First-principles data

According to HSE, orthorhombic CdMn2NAs in Cmcm has a calculated VBM–CBM gap of 0.00 eV. According to SOGGA11, orthorhombic LaGe5 in Immm has a calculated VBM–CBM gap of 0.00 eV. Experiment gives LaGe5 (Immm) a band gap of 0 eV (a metal, no gap). At the HSE level, tetragonal LaAgMo2O8 in I-4 (biaxially strained by +1.5% in the (001) plane) shows a calculated VBM–CBM gap of 4.06 eV. According to HSE, orthorhombic ordered Sc0.25Ga0.5Al0.25N in Pmm2 (uniaxial strain ∥ [100]: +2%) has a calculated VBM–CBM gap of 3.69 eV. According to GGA-PBEsol, Al2BAs3 in I-4m2 has a calculated VBM–CBM gap of 0.69 eV. At the HSE level, hexagonal Be2V in P63/mmc (cell parameters taken from Be2Mo) shows a calculated VBM–CBM gap of 0.00 eV. At the HSE level, monoclinic ScAlO3 in P21/m (biaxially strained by -1.5% in the (100) plane) shows a calculated VBM–CBM gap of 6.72 eV. At the HSE level, ScGaSe2Te in Imm2 (remark: doubtful) shows a calculated VBM–CBM gap of 0.29 eV. According to PBE0, monoclinic ordered In0.25Ga0.75P in Pm has a calculated VBM–CBM gap of 2.51 eV. According to HSE, tetragonal BeC2 in P42/mnm has a calculated VBM–CBM gap of 2.66 eV. At the WC level, monoclinic ordered BeZnSe0.5S1.5 in C2 shows a calculated VBM–CBM gap of 2.76 eV. According to r²SCAN+D3(BJ)-ATM, Cu2ZnSnS4 in I-42m (+2.25% uniaxial strain along [100]) has a calculated VBM–CBM gap of 0.31 eV. At the r²SCAN+rVV10 level, monoclinic GaSbS2 in P2/c shows a calculated VBM–CBM gap of 0.00 eV. At the HSE level, cubic Lu2Zr2O7 in Fd-3m (cell parameters taken from La2Zr2O7) shows a calculated VBM–CBM gap of 4.16 eV. According to WC, tetragonal Mg2ZnN2 in I4/mmm (uniaxial strain ∥ [100]: +2%) has a calculated VBM–CBM gap of 0.30 eV. At the AM05 level, orthorhombic La2YHf in Pmmm shows a calculated VBM–CBM gap of 0.00 eV.